Calculated properties

## CsCNSe in Pnma, no. 62, (010) face, slab thickness = 15.9 Å
DFT-PBEsol results
theoretical band gap: 3.7 eV

## SnAs, slab model of the (10-10) surface, ~10 Å thick, outermost As replaced by Au
TASK results
theoretical band gap: 0.0 eV

## K₂SbBr₅ in C2, no. 5
HISS results
theoretical band gap: 2.4 eV

## YAu₆Al in C2/m, no. 12, (010) face, slab thickness = 4.3 Å
DFT-HSE06 results
theoretical band gap: 0.0 eV

## VPd in P4/nmm, no. 129, (001) face, slab thickness = 17.8 Å
DFT-HSE06 results
theoretical band gap: 0.0 eV

## delta-LiAlO₂, (110) face, slab thickness = 9.6 Å
DFT-HSE06 results
theoretical band gap: 5.2 eV

## Co3Pd in I4/mmm, (100) surface, 7.2 Å film
HISS results
theoretical band gap: 0.0 eV

## Cd₅SSe₄ in Cm, no. 8
DFT-HSE06 results
theoretical band gap: 1.5 eV

## Mg₅Bi in R32, no. 155, (10-10) face, slab thickness = 4.8 Å
DFT-HSE06 results
theoretical band gap: 0.0 eV

## TiNi₄ in I4/m, no. 87, (110) face, slab thickness = 11.9 Å
DFT-r2SCAN results
theoretical band gap: 0.0 eV

## Sc5Bi in Cmmm
DFT-r2SCAN results
theoretical band gap: 0.0 eV

## Sc₂Pt₂Ga₃Al in Cm, no. 8, (010) face, slab thickness = 4.2 Å
DFT-HSE06 results
theoretical band gap: 0.0 eV

## In2Ir2O7 in Fd-3m
DFT-HSE06 results
theoretical band gap: 0.0 eV

## CaMnNiP₂ in I-4m2, no. 119
PBEsol+SOC results
theoretical band gap: 0.0 eV

## Ta₂Rh₃ in Fdd2, no. 43
DFT-HSE06 results
theoretical band gap: 0.0 eV

## InGaCl₆, nanosheet
DFT-PBEsol results
theoretical band gap: 4.0 eV

## SrIn₂N₂ in P6₃/mmc, no. 194, (11-20) face, slab thickness = 7.0 Å
DFT (LDA) results
theoretical band gap: 0.2 eV

## CoPSe in P2₁/c, no. 14
DFT-PBEsol results
remark: doubtful: the gap is so narrow that the bands may be crossed or inverted
theoretical band gap: 0.0 eV

## Sr3CaS4 in Cmmm
TPSS results
theoretical band gap: 2.6 eV

## Ca₂PdAu, slab model of the (110) surface, ~10 Å thick, outermost Ca replaced by Ba
HSE12 results
theoretical band gap: 0.0 eV

## Heusler MnCu₂In, (110) face, slab thickness = 8.6 Å
DFT-HSE06 results
theoretical band gap: 0.0 eV

## LaPtGa₃ in I4mm, no. 107, (100) face, slab thickness = 8.7 Å
HISS results
theoretical band gap: 0.0 eV

## PtSe₂ in R-3m, no. 166, nanosheet, 2 ML
HSEsol results
theoretical band gap: 1.4 eV
observed: PtSe2 (layered 1T, P-3m1): band gap = 0.6 eV (few layers, 2 layers, scanning tunneling spectroscopy)

## TaWMo in I4mm, (110) surface, 13.5 Å film
DFT-r2SCAN results
theoretical band gap: 0.0 eV